{"compound": "zinc blende InSb", "system": "(1 1 0)-oriented surface, 11.7 Å slab", "measured": "electron affinity 4.59 eV (single crystal, (110) face, photoelectric threshold minus gap)", "method": "HSE06 hybrid DFT", "electron affinity [eV]": 3.71}
{"compound": "MgGa2GeN4", "space_group": "I-4", "system": "Sc substituting for Ga (site 2 of 2), 1 in 10", "method": "vdW-DF-cx", "theoretical largest energy gap near the Fermi level [eV]": 2.092, "theoretical E_gap (HOMO-LUMO) [eV]": 2.092}
{"compound": "2H-Te2W", "system": "2D sheet, layer number N = 1", "method": "rev-vdW-DF2", "directionally averaged hole effective mass (harmonic mean) [m_0]": 0.413}
{"compound": "ordered W0.5Mo0.5O3", "space_group": "Pm, No. 6", "system": "2D sheet, thickness of 2 layers", "method": "PBE0@PBE", "theoretical Eg (direct) [eV]": 3.870}
{"compound": "WMoS2Te2", "space_group": "P-6m2", "system": "neutral Mo-on-Te antisite, under -1.6% of biaxial strain in the (0001) plane (on the ordered crystal's own axes), 24-atom cell", "method": "r2SCAN+rVV10", "remark": "doubtful: the moment doesn't fit the electron count, so bands are partly filled on this k-mesh", "net magnetic moment of the simulation cell (spin only) [Bohr magnetons]": 1.692, "maximum atom-resolved spin moment [Bohr magnetons]": 1.040}
{"compound": "AuMg3", "space_group": "P6_3/mmc, No. 194", "system": "copper dopant on a magnesium site (11-fold site), -0.8% biaxial strain in the (0001) plane, 1/24 doping", "method": "DFT (PBE)", "cell parameter a [angstrom]": 4.669, "c [angstrom]": 8.539, "average distance from the dopant site to its 11 nearest neighbors [angstrom]": 2.852, "relative change in volume per atom [%]": -0.425}
{"compound": "SrB4S7", "space_group": "Pmn21", "system": "La substituting for Sr, 1 in 4", "method": "DFT (PBEsol)", "cell parameter a [angstrom]": 13.06, "unit-cell parameter b [angstrom]": 5.428, "c [angstrom]": 5.231, "average distance from the dopant site to its 12 nearest neighbors [angstrom]": 3.188, "relative change in volume per atom [%]": -1.141}
{"compound": "ordered Sb2Se1.5Te1.5", "space_group": "Cm, No. 8", "system": "2D sheet, layer number N = 1", "method": "DFT-LDA", "remark": "doubtful", "E_vac − E_VBM [eV]": 5.42}
{"compound": "O2Zr", "space_group": "Pnma, No. 62", "system": "(0 0 1)-oriented surface, 19.4 Å slab", "measured": "O2Zr (monoclinic, P21/c): mean surface energy 1.9 J/m² (surface enthalpy, derived from calorimetric data)", "method": "SevenNet-l3i5 (machine-learned potential)", "γ_surf [J/m²]": 0.70}
{"compound": "kyanite (Al2O5Si)", "system": "gallium dopant on an aluminum site (site 2 of 4), site fraction 1/8", "measured": "undoped Al2O5Si (kyanite, P-1): band gap 9.4 eV (300 K, normal-incidence specular reflectance)", "method": "r2SCAN meta-GGA", "theoretical largest energy gap near the Fermi level [eV]": 6.176, "theoretical E_gap (HOMO-LUMO) [eV]": 6.176}
{"compound": "rock salt PbSe", "measured": "band gap 0.27 eV (powder, diffuse reflectance)", "method": "HSE06 hybrid DFT", "theoretical energy band gap [eV]": 0.62}
{"compound": "Pt3PdGeSi3", "space_group": "Pm", "system": "Al substituting for Si (next to 2 Ge, 1 Pd and 5 Pt), 8.33% Al", "method": "DFT (PBEsol)", "density of states within about 0.4 eV of the Fermi energy [states/eV per atom]": 0.253}